DFT results

Pb2Cs2O3 [I213] / HSE06 with spin-orbit coupling / calculated band gap 1.87 eV
GaLaN2 [P212121] / an optimally tuned hybrid with spin-orbit coupling / calculated band gap 3.08 eV
MgSr2TeO6 [C2/m] / G0W0 with spin-orbit coupling / calculated band gap 5.61 eV
CaNaCsI3Br [Cmc21] / DD-RSH-CAM with spin-orbit coupling / calculated band gap 5.56 eV
CaGeBF4Cl3 [R-3] / HSE06 / calculated band gap 5.11 eV
NbTlSe3 [P212121] / r²SCAN+rVV10 / calculated band gap 0.36 eV
ordered Mg0.5Zn0.5TiO3 [R3] / HSE06 / calculated band gap 4.98 eV
VCuLi2Se2S2 [Pmn21] / HSE06 / calculated band gap 1.66 eV
RhAlO3 [R3c] / HSE06 / calculated band gap 3.65 eV
paratellurite (TeO2) / HSE06 / calculated band gap 4.16 eV; vs expt.: optical gap = 3.69 eV (from a Tauc plot for an indirect gap, at room temperature, by diffuse reflectance, on a powder)
MgUAsN [P4/nmm] / HSE06 / calculated band gap 0.55 eV
CaGe2O5 [Pbam] / r²SCANh / calculated band gap 4.79 eV
Be4MgSe5 [I-4] / DD-r²SCANH with spin-orbit coupling / calculated band gap 4.11 eV
Cs2I4O11 [P1] / HSE06 / calculated band gap 4.21 eV
α-B2O3 / HSE06 / calculated band gap 8.46 eV; vs expt.: band gap = 9.0 eV (α, hexagonal)
Ga3N2O2F11 [C2/c] / HSE06 / calculated band gap 5.13 eV
Ta2Ti4O13 [C2/c] / r²SCANh / calculated band gap 3.63 eV
NiMgO2 [R-3m] / HSE06 / calculated band gap 5.15 eV
NaSn3P3 [Pmc21] / r2SCAN / calculated band gap 1.32 eV
MnCuO3 [P-1] / r²SCAN+U / calculated band gap 0.90 eV
wulfenite (MoPbO4) / HSE06 / calculated band gap 3.74 eV
TiP2Se6 [R3] / HSE06 / calculated band gap 1.94 eV
CrFeB8 [P21212] / HSE06 / calculated band gap 0.00 eV
Pb6TeO12 [R3] / HSE06 / calculated band gap 2.05 eV
Sn2ZnO3 [Cmc21] / HSE06 / calculated band gap 2.83 eV
OsRuReB6 [Ama2] / HSE06 / calculated band gap 0.00 eV
AlAgSi2As4 [I-42m] / HSE06 / calculated band gap 0.56 eV
BaAs2O6 [P-31m] / HSE06 / calculated band gap 5.46 eV
Li2CN2 [I4/mmm] / HSE06 / calculated band gap 4.88 eV
NaSi3As [R3m] / r2SCAN / calculated band gap 0.56 eV
ThZnN2 [Pnma] / HSE06 / calculated band gap 2.92 eV
SF7B [P63mc] / HSE06+D3 / calculated band gap 7.93 eV